Compound  Symmetry  Case  Method  Remark  Result  observed
Mg2SnGeO6  R3  +2.25% shear strain between [0001] and [11-20]  r2SCAN  doubtful: it includes the strain energy of another functional's geometry  strain energy 1.091 meV per atom  -
MnFe2Ni3  P2/m  -  MACE-MPA-0 (machine-learned potential)  -  cell volume per atom 11.5 Å3/atom  -
ordered Ga0.75Al0.25As  P-4m2  under biaxial strain of +2% in the (001) plane, other dimensions fixed  r2SCAN+D3(BJ)  without LO-TO splitting  top zone-centre optical mode 372 1/cm  -
ordered PbSi1.5Ge0.5C2  R3m  lattice parameters set to Sn2Si3C4Ge values  rev-vdW-DF2  -  nearest-neighbor distance averaged over all atoms 2.032 Å; mean first-shell distance ⟨R⟩ for the Pb site 2.234 Å  -
SnS  P63/mmc  -  RPBE  -  ΔE_f -0.30 eV/atom  SnS (Pnma): formation enthalpy -105 kJ/mol
NaMnH3  Pm-3m  biaxial ε_∥ = -0.75%, (111) plane  HSE06  not the ground state  largest local magnetic moment (spin contribution) 4.186 μB  -
CaPd2Ge2  I4/mmm  -  PBE  -  density ρ 6.863 g/cm3; nearest-neighbor distance averaged over all atoms 2.684 Å; lattice parameter a 4.361 Å; cell parameter along the c axis 10.13 Å; average Pd-site bond length (4 nearest neighbors) 2.522 Å  a = 4.322, c = 9.967 Å (ThCr2Si2-type tetragonal, 300 K, powder XRD)
MgV2O6  C2/m  under 8 GPa pressure  vdW-DF  -  cell volume per atom 10.9 Å3/atom  MgV2O6 (C2/m) at ambient pressure: volume 11.28 Å³/atom (diffraction)
LiPd2Sn  Fm-3m  -  r2SCAN  without LO-TO splitting  top zone-centre optical mode 339 1/cm  -
ordered HgS0.6Se0.4  R3m  -  Stillinger-Weber (force field)  -  bulk modulus B_0 61 GPa  -
CoNiSi4  P4/mmm  biaxial ε_∥ = -1.5%, (001) plane  SevenNet-0 (machine-learned potential)  -  strain energy 0.914 meV per atom; mean in-plane normal stress in the tension-positive convention -0.698 GPa  -
SbB2N3  Fmm2  -  r2SCAN+rVV10  doubtful: it includes the strain energy of another functional's geometry  ΔE_f -0.26 eV/atom  -
MnFeAl4O8  I-4m2  -  PBE+U  -  lattice parameter a 5.826 Å; cell parameter along the c axis 8.343 Å  -
HfZrO4  Pc  -1.6% biaxial strain in the (001) plane  vdW-DF  -  strain energy 7.741 meV per atom; mean in-plane normal stress in the tension-positive convention -6.600 GPa  -
ordered In0.5Ga0.25Al0.25Sb  P3m1  -  PBE+D3(BJ)  -  mean density of states in a window of roughly ±0.2 eV centred on E_F 0.024 states/eV per atom  -
ordered HgSe0.2Te0.8  Imm2  -  LDA  -  ΔE_f -0.13 eV/atom  -
In3Ga2AlN6  P3m1  -  GFN1-xTB (tight binding)  -  bulk modulus B_0 87 GPa  -
ordered ZnSn0.5Si0.5O3  R3  biaxial ε_∥ = +1%, (0001) plane  PBE  -  (0001) out-of-plane strain -0.489 %  -
fcc Pt  -  -  PBEsol  -  total density of states (TDOS) at E_F 1.951 states/eV per atom; average Fermi velocity 4.260 10⁵ m/s  -
CsRbO  F-43m  biaxial ε_∥ = -1.5%, (001) plane  PBEsol  -  frequency of the lowest Γ-point optical mode (negative values denote imaginary frequencies) 96.47 1/cm; mean high-frequency relative permittivity 4.108  -
In4YSc3N8  P3m1  -  PBEsol  -  theoretical E_gap 1.00 eV  -
Cs2LaTa2O8  P4/mmm  -  MACE-MPA-0 (machine-learned potential)  -  frequency of the lowest Γ-point optical mode (negative values denote imaginary frequencies) 21.94 1/cm  -
ordered Sn0.5Si0.5C  P3m1  -  PBEsol  without LO-TO splitting  top zone-centre optical mode 795 1/cm  -
MgTiO3  C2/c  -  LDA+U  doubtful  effective mass of electrons 3.01 m_e  -
Li2DyCo  P-43m  -  PBE  -  ΔE_f 0.10 eV/atom  -
tetragonal SrZrO3  I4/mcm  biaxial ε_∥ = -2.4%, (001) plane  CHGNet 0.3.0+D3(BJ) (machine-learned potential)  -  strain energy 13.84 meV per atom; mean in-plane normal stress in the tension-positive convention -6.681 GPa  -
NaNbCl6  -  atomically thin sheet, under an in-plane biaxial strain of +3%  PET-OMat-S (machine-learned potential)  -  frequency of the lowest Γ-point optical mode (negative values denote imaginary frequencies) 10.04 1/cm  -
ordered Hf0.5Zr0.5Se2  R-3m  under 6 GPa pressure  LDA  -  theoretical E_gap 0.00 eV  -
Na2MgSiO4  C2221  -  MACE-MPA-0 (machine-learned potential)  -  bulk modulus B_0 68 GPa  -
CsRbPdBr5F  Imm2  -  rev-vdW-DF2  -  effective mass of electrons 0.59 m_e  -
AlVGe2  R3m  under 10 GPa pressure  LDA  doubtful  mean density of states in a window of roughly ±0.2 eV centred on E_F 0.660 states/eV per atom  -
TaCr2CN2  Amm2  -  PBE  -  cell volume per atom 9.2 Å3/atom  -